DFT results

* Sr₂GeSe₄ [Ama2], point defect Bi_Se (3-fold site), 1/16 substitution: HISS calculated largest eigenvalue gap in the neighborhood of the Fermi level 1.194 eV, calculated energy gap between occupied and unoccupied states 1.194 eV, total magnetization of the cell 1 μB, highest spin moment of any atom 0.316 μB; vs experiment: undoped Sr2GeSe4 (Ama2): band gap 2.0 eV (optical)
* SnGeBi₂Te₅ [R3m]: DFT-HSE06 calculated largest eigenvalue gap in the neighborhood of the Fermi level 0.423 eV, calculated energy gap between occupied and unoccupied states 0.423 eV
* Al₃In₄P₇ [R3m]: r2SCAN0 calculated largest eigenvalue gap in the neighborhood of the Fermi level 2.613 eV, calculated energy gap between occupied and unoccupied states 2.613 eV
* Cs₃PS₃ [R3m], neutral point defect Va_Cs, periodic cell with 28 atoms: DFT-r2SCAN calculated largest eigenvalue gap in the neighborhood of the Fermi level 1.828 eV, calculated energy gap between occupied and unoccupied states 0.602 eV
* FeB₂O₄ [C2/c], neutral point defect Va_O (4-fold site), periodic cell with 28 atoms: DFT-HSE06 (remark: not the ground state) calculated largest eigenvalue gap in the neighborhood of the Fermi level 0.899 eV, calculated energy gap between occupied and unoccupied states 0.899 eV, total magnetization of the cell 14 μB, highest spin moment of any atom 3.547 μB
* CuAgAsO₄ [I4̄], point defect Pt_Ag, 1/4 substitution: AM05 (remark: doubtful: the moment doesn't fit the electron count, so bands are partly filled on this k-mesh) calculated largest eigenvalue gap in the neighborhood of the Fermi level 0.421 eV, calculated energy gap between occupied and unoccupied states 0.000 eV
* Zn₄STe₃ [P3m1]: DFT-r2SCAN calculated largest eigenvalue gap in the neighborhood of the Fermi level 0.895 eV, calculated energy gap between occupied and unoccupied states 0.895 eV
* Zn₅MgS₅Se [P3m1], neutral point defect Va_Zn (site 5 of 5), periodic cell with 36 atoms: DFT-HSE06 (remark: doubtful: the moment doesn't fit the electron count, so bands are partly filled on this k-mesh) calculated largest eigenvalue gap in the neighborhood of the Fermi level 2.495 eV, calculated energy gap between occupied and unoccupied states 0.000 eV, total magnetization of the cell 1 μB, highest spin moment of any atom 0.396 μB